Computed values

| compound | space group | case | theory | V/N [Å^3/atom] | expt. |
|---|---|---|---|---|---|
| AuCu3-type ScGa3 | - | - | PBE | 17.6 | volume = 17.17 Å³/atom (diffraction) |
| SnS2 | I-42d | - | r2SCAN+D3(BJ) | 27.1 | - |
| Cs2Rb2Mn2O5 | C2/c | - | PBE+U | 22.6 | - |
| Ga2AlN3 | Cm | - | PBEsol | 11.1 | - |
| YCoGa5 | P4/mmm | - | PBE | 17.5 | - |
| InGa2As3 | P3m1 | - | PET-OMat-S (machine-learned potential) | 25.8 | - |
| CdMnSe2 | Pm | +1% (100) biaxial strain | PBEsol | 26.0 | - |
| FePd | R-3m | - | MEAM (force field) | 13.7 | - |
| CsSn2AsBr2 | P-6m2 | - | SevenNet-l3i5 (machine-learned potential) | 35.5 | - |
| LiBaP | P-62m | - | PBEsol | 24.8 | - |
| SrSbSe2F | P4/nmm | +2.4% (001) biaxial strain | PBE+D3(BJ) | 24.3 | - |
| ordered In0.5Al0.5BP2 | Amm2 | - | PBEsol | 16.6 | - |
| rock-salt CuCl | - | - | PBE+D3(BJ)+U | 16.0 | CuCl (P63mc): volume = 21.25 Å³/atom (diffraction) |
| LaScSi | I4/mmm | - | PBEsol | 24.3 | - |
| LiLaSb2O7 | I-4m2 | - | LDA | 13.2 | - |
| InBAsP | Pmm2 | - | LDA | 18.3 | - |
| HfWO4 | P4/mmm | - | RPBE | 10.6 | - |
| Y2O3 | P42/mcm | - | r²SCAN | 16.0 | Y2O3 (Ia-3): volume = 14.87 Å³/atom (diffraction) |
| L21 FeCo2Ge | - | - | LDA | 10.9 | - |
| NbZr2N3 | P-3m1 | - | PBEsol | 11.3 | - |
| defect chalcopyrite ZnGa2S4 | - | - | r²SCAN | 20.9 | - |
| MnSe | R-3m | +1.5% biaxial strain in the (0001) plane | PET-OMat-S (machine-learned potential) | 20.3 | unstrained MnSe (P63mc): volume = 24.70 Å³/atom (diffraction) |
| ordered Ga0.6Al0.4P | I-4m2 | - | PBE | 20.9 | - |
| BaZrS3 | P63/mmc | - | MACE-MPA-0 (machine-learned potential) | 26.6 | - |
| Ta3BC2 | I4/mmm | at 16 GPa | PBE | 11.0 | - |
| MgSnO2 | Pm | - | r2SCAN+D3(BJ) | 15.7 | - |
| TiPtSiGe | Pmn21 | +3% uniaxial strain along [100] | PET-OMat-S (machine-learned potential) | 16.3 | - |
| NbVN2 | Cm | - | PBE | 9.8 | - |
| BaCoSO | Cmcm | spins alternating (001) planes | PBEsol | 18.2 | - |
| YPtBi | F-43m | - | PBE | 25.6 | - |
| KNiPS4 | P42/mnm | +3% biaxial strain in the (001) plane | PBEsol | 27.0 | - |
| Si-II | - | +1.2% uniaxial deformation along [110] | PET-OMAD-S (machine-learned potential) | 15.1 | unstrained Si (Fd-3m): volume = 20.02 Å³/atom (298 K, diffraction) |